Simulation summary

Task: estimate the r2SCAN meta-GGA result for cubic SrCaHf2O6 [Fm-3m].
Answer: effective mass of electrons 0.51 mₑ

Q: What does r2SCAN meta-GGA give for tetragonal ordered Zr0.2Ti0.8N [I4/m] (under biaxial strain of +2% in the (001) plane)?
A: The lattice parameter a is 6.963 angstrom, the length of lattice vector c is 4.298 angstrom, the crystal density is 5.622 g/cm³, the average nearest-neighbor distance ⟨dNN⟩ is 2.121 angstrom, the minimum first-shell distance around Ti is 2.115 angstrom and the largest Ti–ligand distance in the first coordination shell is 2.240 angstrom.

Task: estimate the B3LYP result for trigonal ordered Sc0.5Al0.5N [P3m1].
Answer: theoretical band gap 4.8 eV

Task: estimate the rev-vdW-DF2 result for Ge2BiGaTe5 [P3m1].
Answer: heat of formation -0.1 eV atom⁻¹

Task: estimate the r2SCAN+D3(BJ) result for MgTe [F-43m].
Answer: theoretical band gap 3.2 eV
In experiments on it, the band gap is 3.6 eV.

Q: What does r2SCAN meta-GGA give for Ba2ZrTiO6 [P4/mmm] (started as P4/mmm)?
A: The heat of formation is -3.5 eV atom⁻¹.

Task: estimate the PET-OMat-S (machine-learned potential) result for TiVGe4 [F222] (+3% uniaxial strain along [010], other dimensions held).
Answer: E(ε) − E(0) 8.699 meV/atom and uniaxial stress σ (positive in tension) 5.709 GPa

Q: What does vdW-DF2 give for VAsO5 [P-1] (+3% biaxial strain in the (001) plane, other dimensions held) (remark: doubtful)?
A: The mh* (harmonic average over directions) is 7.468 mₑ.

Task: estimate the DFT (PBEsol) result for Pb2HfZrO6 [R3m] (+0.5% uniaxial strain along [11-20]).
Answer: average volume per atom 14 Å3/atom

Task: estimate the PBE+D3(BJ) result for tetragonal ZnSn3O4 [P4mm].
Answer: average volume per atom 17 Å3/atom

Task: estimate the r2SCAN meta-GGA result for tetragonal potassium cobalt fluoride (KCoF3) [P4/mmm] (under an applied pressure of 3 GPa).
Answer: magnetization M 0.0 Bohr magnetons per atom

Q: What does PBE+D3(BJ) give for AgGaSSe [P-6m2]?
A: The theoretical band gap is 0.0 eV.
When AgGaSSe (alloy, I-42d) is measured, the band gap is 2.33 eV (nanostructure, UV-vis absorption edge extrapolation).

Q: What does DFT (PBE) give for hexagonal CuCoP [P-62m]?
A: The average volume per atom is 11 Å3/atom.

Q: What does DFT (PBE) give for trigonal In6NP3Sb2 [P3m1] (ε_[1-100] = -0.8%, uniaxial)?
A: The E(ε) − E(0) is 0.318 meV/atom and the uniaxial stress σ (positive in tension) is -0.442 GPa.

Task: estimate the HSE06@PBE result for BaMg2Bi2 [P-3m1].
Answer: theoretical lowest direct bandgap 1.170 eV

Task: estimate the DFT (PBE) result for PbFCl-type lanthanum oxychloride.
Answer: bulk modulus K 68 GPa